Calculations on rubidium ruthenium oxide (Rb<sub>4</sub>RuO<sub>4</sub>) (space group C2/m) with HSE06 yield a cell volume per atom of 21.7 Å³/atom.
With r2SCAN+D3(BJ), we obtain for CdSbO<sub>2</sub>F (space group P2<sub>1</sub>/m) (remark: without LO-TO splitting) a highest optical phonon frequency at Γ of 676 cm^-1.
With r2SCAN, we obtain for PtAgCu2 (space group P4mm) a calculated E<sub>g</sub> of 0.00 eV.
With PBEsol+DMFT, we obtain for nickel silver telluride (NiAgTe) (space group P4/nmm) a long-time d-shell moment in the paramagnet (maximum over sites) of 0.129 μ_B, a largest instantaneous d-shell magnetic moment of 0.953 μ_B and a quasiparticle mass enhancement 1/Z of 1.457.
Calculations on B1 cadmium oxide (ε<sub>biax</sub> = +0.8% in the (001) plane) with HSE06 (remark: without LO-TO splitting) yield a highest optical phonon frequency at Γ of 273 cm^-1. In experiments on unstrained CdO (rocksalt, Fm-3m), the highest zone-centre phonon is 262 cm⁻¹ (infrared measurements).
Calculations on rocksalt magnesium oxide (ε<sub>biax</sub> = +1.2% in the (110) plane) with BEEF-vdW yield a cell volume per atom of 9.9 Å³/atom. Measurements on unstrained MgO (Fm-3m) find a volume of 9.33 Å³/atom (diffraction).
With PET-OMAD-S+D3(BJ) (machine-learned potential), we obtain for N3Cl (space group Cmc21) (at 4 GPa) (remark: without LO-TO splitting) a highest optical phonon frequency at Γ of 2208 cm^-1.
Calculations on RuSrTeO<sub>6</sub> (space group P312) with r2SCAN+D3(BJ) yield a net magnetic moment μ of 0.22 μB/atom.
Calculations on NbAu (space group Cmme) with r2SCAN+SOC yield a formation enthalpy of -0.16 eV/atom.
With HSEsol, we obtain for SrScGa intermetallic (space group P4/nmm) a calculated E<sub>g</sub> of 0.25 eV.
With HSE06, we obtain for titanium iridium germanide (TiIrGe) (space group P-6m2) (uniaxially strained by -1.5% along [0001]) a lowest optical-branch frequency at the BZ center (negative for an imaginary mode) of 116.7 cm^-1.
With PBEsol, we obtain for magnesium zinc sulfide (Mg<sub>2</sub>Zn<sub>5</sub>S<sub>7</sub>) (space group R3m) an elastic stiffness constant C<sub>13</sub> of 44.12 GPa, an elastic stiffness constant C<sub>33</sub> of 128.9 GPa, an elastic stiffness constant C<sub>44</sub> of 21.90 GPa, a Poisson's ratio (Voigt–Reuss–Hill average) of 0.329, a polycrystalline longitudinal sound velocity of 5.534 km s⁻¹ and a speed of sound (shear waves, polycrystal) of 2.794 km s⁻¹.
Calculations on Mg2GeO4 (space group Imma) (+1% uniaxial strain along [001]) with PBEsol yield a cell volume per atom of 10.4 Å³/atom. Experimentally, unstrained Mg2GeO4 (Fd-3m) has a volume of 10.01 Å³/atom (diffraction).
Calculations on MgCd3S4 (space group P3m1) (+3% uniaxial strain along [0001], other dimensions held) with SCAN+rVV10 yield an E<sub>strained</sub> − E<sub>unstrained</sub> of 6.034 meV/atom and a uniaxial stress (tension positive) of 3.016 GPa.
Calculations on ZnMgSi<sub>2</sub>Sb<sub>4</sub> (space group I-4) with PET-OMAD-S (machine-learned potential) yield a formation enthalpy of 0.02 eV/atom.
Calculations on zinc cadmium telluride (Zn<sub>2</sub>Cd<sub>3</sub>Te<sub>5</sub>) (space group I-4m2) with r2SCAN yield an effective mass of electrons of 0.10 m_0.
Calculations on Ga<sub>2</sub>HgS<sub>2</sub>Se<sub>2</sub> (space group C2) with PET-OMat-S (machine-learned potential) yield an arithmetic mean of the Voigt and Reuss shear moduli of 19.99 GPa, an E<sub>Hill</sub> of 50.11 GPa, a Poisson's ratio (Voigt–Reuss–Hill average) of 0.253, a polycrystalline longitudinal sound velocity of 3.398 km s⁻¹, a speed of sound (shear waves, polycrystal) of 1.953 km s⁻¹ and a Debye characteristic temperature from elastic data of 219.6 K.
With r2SCAN, we obtain for Ga<sub>2</sub>S<sub>2</sub>Te (space group I4<sub>1</sub>md) a low-frequency dielectric constant of 8.4.
With HSE06, we obtain for MgScAlHfN4 (space group P2/m) a cell volume per atom of 10.4 Å³/atom.
Calculations on TiCr2SiC4 (space group P3m1) with PBEsol+DMFT yield a long-time d-shell moment in the paramagnet (maximum over sites) of 0.231 μ_B, a largest instantaneous d-shell magnetic moment of 1.899 μ_B and a quasiparticle mass enhancement 1/Z of 1.239.
Calculations on Ga<sub>5</sub>As<sub>4</sub>Sb (space group I-4m2) with PBEsol (remark: doubtful: the gap is so narrow that the bands may be crossed or inverted) yield a calculated E<sub>g</sub> of 0.11 eV.
Calculations on cadmium tetraphosphide (CdP<sub>4</sub>) (space group P2<sub>1</sub>/c) with PET-OMAD-S (machine-learned potential) yield a bulk modulus B<sub>0</sub> of 61 GPa.
Calculations on V3In (space group Pm-3n) with PBEsol (remark: doubtful: the cell is unstable against strain in DFT) yield an elastic stiffness constant C<sub>11</sub> of 181.4 GPa, an elastic stiffness constant C<sub>12</sub> of 160.2 GPa and an elastic stiffness constant C<sub>44</sub> of -15.28 GPa.
With PBEsol, we obtain for tantalum vanadium germanide (TaVGe) (space group P-62m) a cell volume per atom of 15.0 Å³/atom.